| compound | symmetry | case | functional | remark | result | measured |
|---|---|---|---|---|---|---|
| Li2AsPS6 | Cm, no. 8 | biaxially strained by +1% in the (100) plane | r²SCAN | - | V/N 21.9 Å^3/atom | - |
| B2NP | P-6m2, no. 187 | - | PBE+D3(BJ) | - | lattice parameter a 2.915 angstrom; cell parameter along the c axis 7.116 angstrom; density 2.112 g/cm^3; average distance from each atom to its closest neighbor 1.683 angstrom; shortest bond length from P to its first coordination sphere 1.683 angstrom; maximum distance from P to its first-shell neighbors 1.683 angstrom | - |
| Ag2AuSn | Pmm2, no. 25 | - | MACE-MPA-0 (machine-learned potential) | - | bulk modulus K 71 GPa | - |
| MgZnO2 | R-3m | +3% uniaxial strain along [11-20] | PBEsol+D3 | - | calculated smallest direct gap 2.284 eV | MgZnO2 (alloy, P63mc): band gap = 4.5 eV (film) |
| Ag4I3Cl | Pm-3m | - | PET-MAD-S 1.6+D3(BJ) (machine-learned potential) | - | longitudinal wave velocity of the polycrystalline aggregate 2.952 km s⁻¹; isotropic aggregate V_S 1.355 km s⁻¹; θ_D from the mean sound velocity 152.2 K | - |
| ZrW2Mo | P2/m, no. 10 | at 5 GPa | DFT-LDA | - | electronic DOS in a window of about ±0.2 eV centered on the Fermi energy 0.739 states/eV per atom; Fermi-surface average of v_F 5.233 10⁵ m/s | - |
| InGaSe2 | P-6m2 | +1.6% biaxial strain in the (0001) plane, other dimensions held | r²SCAN+D3(BJ) | - | m_e* 0.12 mₑ | - |
| Ba2ZrTiO6 | Fm-3m | +1.5% biaxial strain in the (001) plane | GGA-PBEsol | doubtful | lowest q = 0 optical phonon frequency ν_opt (minus sign if imaginary) -44.52 cm^-1 | - |